With PET-MAD-S 1.6 (machine-learned potential), we obtain for Ga$_{5}$P$_{3}$As$_{2}$ [R3m] a c$_{44}$ of 40.58 GPa, a Poisson's ratio ν$_{H}$ in the Hill approximation of 0.238, an empirically predicted hardness H$_{V}$ of 6.874 GPa, an aggregate compressional wave velocity V$_{P}$ of 5.347 km/s, a polycrystalline transverse sound velocity of 3.136 km/s and a Θ$_{D}$ (elastic) of 373.9 K. With PET-OMAD-S (machine-learned potential), we obtain for SrZrB$_{4}$C$_{4}$ [P4/m] a c$_{44}$ of 85.52 GPa, a Poisson's ratio ν$_{H}$ in the Hill approximation of 0.210, an aggregate compressional wave velocity V$_{P}$ of 8.760 km/s, a polycrystalline transverse sound velocity of 5.308 km/s and a Θ$_{D}$ (elastic) of 811.4 K. With MACE-MPA-0+D3(BJ) (machine-learned potential), we obtain for Hf$_{2}$S$_{3}$Se [P3m1] a c$_{44}$ of 8.60 GPa and a Poisson's ratio ν$_{H}$ in the Hill approximation of 0.242. With MACE-MPA-0 (machine-learned potential), we obtain for HfTi$_{2}$V$_{2}$N$_{5}$ [R3m] a c$_{44}$ of 143.2 GPa, a Poisson's ratio ν$_{H}$ in the Hill approximation of 0.288, an aggregate compressional wave velocity V$_{P}$ of 7.210 km/s, a polycrystalline transverse sound velocity of 3.930 km/s and a Θ$_{D}$ (elastic) of 611.5 K. Calculations on Ba2LaCu2NbO8 [P4/mmm] with MACE-MPA-0 (machine-learned potential) yield a c$_{44}$ of 42.39 GPa, a Poisson's ratio ν$_{H}$ in the Hill approximation of 0.284, an aggregate compressional wave velocity V$_{P}$ of 5.542 km/s, a polycrystalline transverse sound velocity of 3.042 km/s and a Θ$_{D}$ (elastic) of 417.9 K. Calculations on Sc$_{2}$TeO$_{6}$ [R$\bar{3}$] with MACE-MPA-0 (machine-learned potential) yield a c$_{44}$ of 35.30 GPa, a Poisson's ratio ν$_{H}$ in the Hill approximation of 0.163, an aggregate compressional wave velocity V$_{P}$ of 4.971 km/s, a polycrystalline transverse sound velocity of 3.155 km/s and a Θ$_{D}$ (elastic) of 417.6 K. Calculations on Ba2AlTaO6 [P4/mmm] with MACE-MPA-0 (machine-learned potential) yield a c$_{44}$ of 115.6 GPa, a Poisson's ratio ν$_{H}$ in the Hill approximation of 0.233, an aggregate compressional wave velocity V$_{P}$ of 6.209 km/s, a polycrystalline transverse sound velocity of 3.666 km/s and a Θ$_{D}$ (elastic) of 509.2 K. Calculations on CGeSi14 [P-42m] with GFN1-xTB (tight binding) yield a c$_{44}$ of 60.93 GPa. With PET-OMat-S (machine-learned potential), we obtain for Sn$_{2}$TeS [P4/mmm] (in the Pb$_{2}$TeS lattice) a c$_{44}$ of 11.29 GPa, a Poisson's ratio ν$_{H}$ in the Hill approximation of 0.224, an aggregate compressional wave velocity V$_{P}$ of 3.184 km/s, a polycrystalline transverse sound velocity of 1.898 km/s and a Θ$_{D}$ (elastic) of 198.0 K. Calculations on hexagonal-diamond Ge [P63/mmc] with Tersoff (force field) yield a c$_{44}$ of 53.63 GPa. With Stillinger-Weber (force field), we obtain for Cd$_{3}$SeTe$_{2}$ [I$\bar{4}$m2] a c$_{44}$ of 26.68 GPa, a Poisson's ratio ν$_{H}$ in the Hill approximation of 0.288, an aggregate compressional wave velocity V$_{P}$ of 3.611 km/s, a polycrystalline transverse sound velocity of 1.972 km/s and a Θ$_{D}$ (elastic) of 206.7 K. Calculations on Y2Sc2InN5 [R3m] with PET-OMat-S (machine-learned potential) yield a c$_{44}$ of 93.74 GPa. Calculations on wurtzite HgTe [P6$_{3}$mc] with LDA (remark: doubtful) yield a c$_{44}$ of 11.79 GPa, a Poisson's ratio ν$_{H}$ in the Hill approximation of 0.367, an aggregate compressional wave velocity V$_{P}$ of 2.828 km/s, a polycrystalline transverse sound velocity of 1.298 km/s and a Θ$_{D}$ (elastic) of 134.9 K. When HgTe (F-43m) is measured, the Poisson's ratio is 0.344 (isotropic average of measured elastic constants), the longitudinal speed of sound is 2.76 km/s (298 K) and the Debye temperature is 141.5 K. Calculations on CsKSn$_{2}$Cl$_{6}$ [P4/mmm] with SevenNet-l3i5 (machine-learned potential) yield a c$_{44}$ of 3.93 GPa. Calculations on HgSiNP [P3m1] with PET-OMat-S (machine-learned potential) yield a c$_{44}$ of 18.62 GPa. With LDA, we obtain for face-centered cubic Pd a c$_{44}$ of 87.47 GPa, a Poisson's ratio ν$_{H}$ in the Hill approximation of 0.386, an aggregate compressional wave velocity V$_{P}$ of 5.000 km/s, a polycrystalline transverse sound velocity of 2.153 km/s and a Θ$_{D}$ (elastic) of 299.5 K. In the lab, Pd (Fm-3m) shows a C44 of 71.6 GPa (fcc), a Poisson's ratio of 0.39 (296 K, annealed), a longitudinal speed of sound of 4540 m/s (fcc, 293 K), a transverse speed of sound of 1.9 km/s (fcc) and a Debye temperature of 274 K (bulk value).